ScSiTe₃ (R-3, #148)
functional: hybrid DFT (HSE06)
calculated minimum direct band gap: 1.77 eV

Ag₂GePbS₄ (Ama2, #40)
functional: DFT (r2SCAN)
enthalpy of formation: -0.4 eV atom⁻¹
lab value: Ag2GePbS4 (phase not stated): formation enthalpy = -303.6 kJ/mol (298 K, saturated solid solution based on the compound, extrapolated from 240-290 C, EMF)

Cr₃Li₂O₆ (C2/m, #12)
functional: DFT (r2SCAN)
calculated electronic band gap: 0.0 eV

O₃SV (Pnma, #62)
functional: DFT (PBE)
enthalpy of formation: -1.3 eV atom⁻¹

TlAg2EuTe4 (P4mm)
functional: r²SCAN+rVV10
enthalpy of formation: -0.6 eV atom⁻¹

Cs5Au3TeO3 (P-3m1)
functional: HSE06, on r²SCAN's cells
HSE06 bandgap deformation potential dE_g/dlnV: 0.59 eV
HSE06 gap pressure coefficient ∂Eg/∂p: -42.2 meV per GPa

As₃Li₄Mn₂ (Imm2, #44)
functional: DFT (r2SCAN)
calculated electronic band gap: 0.0 eV

CsMg₂Si₂ (I4/mmm, #139)
functional: DFT (r2SCAN)
theoretical density: 3.09 g/cc
ΔE vs. competing phases: 199 meV per atom
cohesive energy per atom: 2.68 eV atom⁻¹
D(EF): 0.52 per eV per atom

NaO (Cmce, #64)
functional: DFT (PBE)
B0: 45 GPa

TaTe₄ (P4/mcc, #124)
functional: r²SCAN+rVV10
volume per atom: 29 Å3/atom
lab value: TaTe4 (P4cc): volume = 28.89 Å³/atom (diffraction)

anti-Th3P4-type Bi₃La₄
functional: DFT (r2SCAN)
maximum magnetic moment on an individual atom: 0.30 Bohr magnetons
Js: 0.13 T
magnitude of the spin polarization at the Fermi level: 8 %
min(E_non-FM) − EFM: 15 meV per magnetic atom

Na2MnOsO6 (P21/c)
functional: DFT (r2SCAN)
theoretical density: 6.29 g/cc
cohesive energy per atom: 4.70 eV atom⁻¹
D(EF): 0.34 per eV per atom

Ba2EuBiO6 (Fm-3m)
functional: r²SCAN+rVV10
enthalpy of formation: -2.5 eV atom⁻¹

BrClPt (Pmn2₁, #31)
functional: r²SCAN+rVV10
enthalpy of formation: -0.4 eV atom⁻¹

NiO₆Si₂Sr (I4/m, #87)
functional: r²SCAN+U
theoretical density: 3.81 g/cc
ΔE vs. competing phases: 108 meV per atom

O₃Sb₂ (R-3m, #166)
functional: DFT (PBE)
net spin moment: 0.0 Bohr magnetons per atom

Ca₂F₇La (I4/mmm, #139)
functional: hybrid DFT (HSE06)
volume per atom: 13 Å3/atom

F₂Pm₂S₃Y₂ (R-3m, #166)
functional: r²SCAN+rVV10
enthalpy of formation: -2.8 eV atom⁻¹

BaAcCu2O5 (P4/mmm)
functional: DFT (r2SCAN)
remark: the magnetic order is undecided
net spin moment: 0.0 Bohr magnetons per atom

Li₃MnO₅Rh (C2/m, #12)
functional: DFT (r2SCAN)
net spin moment: 0.0 Bohr magnetons per atom

F₅LiPb₂ (I4₁/a, #88)
functional: hybrid DFT (HSE06)
calculated electronic band gap: 5.3 eV

CrF₁₀Mn₃ (P-1, #2)
functional: DFT (PBE)
net spin moment: 0.0 Bohr magnetons per atom

gamma-F₂Sn
functional: hybrid DFT (HSE06)
calculated electronic band gap: 4.2 eV

FeGdSi (P4/nmm, #129)
functional: DFT (PBE)
maximum magnetic moment on an individual atom: 7.00 Bohr magnetons
Js: 0.00 T
magnitude of the spin polarization at the Fermi level: 0.0 %
min(E_non-FM) − EFM: -6 meV per magnetic atom
lab value: saturation moment per atom = 2.37 μB (PbFCl type)

AgCr₂F₅O (P4/mbm, #127)
functional: r²SCAN+U
calculated minimum direct band gap: 1.97 eV

HOTh (F-43m, #216)
functional: DFT (PBE)
theoretical density: 9.55 g/cc
ΔE vs. competing phases: 144 meV per atom
cohesive energy per atom: 5.93 eV atom⁻¹
D(EF): 0.64 per eV per atom

C₃Cr₂Gd₂ (C2/m, #12)
functional: DFT (r2SCAN)
enthalpy of formation: -0.3 eV atom⁻¹

MnO₆TiW (P4₂nm, #102)
functional: r²SCAN+U
volume per atom: 11 Å3/atom

CuMo3S4 (P-1)
functional: r²SCAN+rVV10
net spin moment: 0.0 Bohr magnetons per atom

PBrCl8 (Cm)
functional: r²SCAN+rVV10
enthalpy of formation: -0.5 eV atom⁻¹

CuZr₂ (Cmce, #64)
functional: DFT (r2SCAN)
theoretical density: 6.76 g/cc
ΔE vs. competing phases: 200 meV per atom
cohesive energy per atom: 5.02 eV atom⁻¹
D(EF): 0.90 per eV per atom

Sn(TeO3)2 (P21/c)
functional: DFT (PBE)
volume per atom: 19 Å3/atom